LaAgF4 (P4/mmm) by DFT (r2SCAN) → calculated band gap 3.27 eV
Ba2NdCu2NbO8 (P4/mmm) by DFT (r2SCAN) (remark: 4f levels left out) → calculated band gap 0.50 eV
niobium oxytrifluoride (NbOF3) (Cmcm) by r²SCAN+rVV10 → calculated band gap 3.05 eV
CaAgAsO4 (Cmcm) by DFT (r2SCAN) → calculated band gap 1.91 eV
Sr3MgGeN4 (Pnna) by DFT (r2SCAN) → calculated band gap 1.98 eV
CuZnCr4Se8 (F-43m) by DFT (r2SCAN) → calculated band gap 0.00 eV
CsZn4As3 (P4/mmm) by DFT (r2SCAN) → calculated band gap 0.20 eV
NaBe4SbO7 (P6_3mc) by DFT (r2SCAN) → calculated band gap 4.57 eV
LaTiO2N (I212121) by DFT (r2SCAN) → calculated band gap 1.60 eV
Sr2InTaO6 (Fm-3m) by DFT (r2SCAN) → calculated band gap 4.90 eV [lab value: Sr2InTaO6 (P21/c): band gap = 3.84 eV (powder, diffuse reflectance)]
AgGeF5 (C2/c) by DFT (r2SCAN) → calculated band gap 2.82 eV
Sn (Fm-3m) by DFT (r2SCAN) → calculated band gap 0.00 eV [lab value: Sn (α, Fd-3m): band gap = 0.0 eV (300 K)]
CdI2-type cobalt(II) bromide by r²SCAN+U+rVV10 → calculated band gap 2.66 eV [lab value: CoBr2 (P-3m1): band gap = 3.0 eV (film, 1 layer, scanning tunnelling spectroscopy)]
tin sesquioxide (Sn2O3) (R-3) by r²SCAN+rVV10 → calculated band gap 2.65 eV
SrRh2(P2O7)2 (P-1) by DFT (r2SCAN) → calculated band gap 1.83 eV
TlCaCo2Cl8 (P-1) by r²SCAN+U+rVV10 → calculated band gap 0.12 eV
thallium pyrovanadate (Tl4V2O7) (P-3m1) by DFT (r2SCAN) → calculated band gap 2.66 eV
CdTe (P6422) by r²SCAN+rVV10 → calculated band gap 0.64 eV [lab value: CdTe (F-43m): band gap = 1.45 eV (298 K)]
CdI2-type magnesium iodide (P-3m1) by r²SCAN+rVV10 → calculated band gap 4.08 eV
Ba2Ca2As2O (I4/mmm) by r²SCAN+rVV10 → calculated band gap 0.76 eV
Cs5As2Br12 (R-3m) by r²SCAN+rVV10 → calculated band gap 0.00 eV
barium orthoborate (Ba3(BO3)2) (R-3c) by DFT (r2SCAN) → calculated band gap 4.93 eV
BaV10O15 (Cmce) by r²SCAN+U → calculated band gap 0.87 eV
beta-copper(II) selenide by DFT (r2SCAN) → calculated band gap 0.00 eV
V3Te4 (C2/m) by DFT (r2SCAN) → calculated band gap 0.00 eV
baddeleyite-type titanium dioxide by DFT (r2SCAN) → calculated band gap 2.70 eV [lab value: TiO2 (phase not stated): band gap = 3.04 eV]
CuSO4·3H2O (Cc) by DFT (r2SCAN) → calculated band gap 1.53 eV
MoP4 (C2/c) by DFT (r2SCAN) → calculated band gap 0.00 eV
Ca2TiNbO6 (P2_1/m) by r²SCAN+U → calculated band gap 0.43 eV
YCu2InO4 (P-3m1) by DFT (r2SCAN) → calculated band gap 0.91 eV
BiCu2F6 (C2/m) by DFT (r2SCAN) → calculated band gap 0.00 eV
BaMg2(AsO4)2 (R-3) by DFT (r2SCAN) → calculated band gap 4.58 eV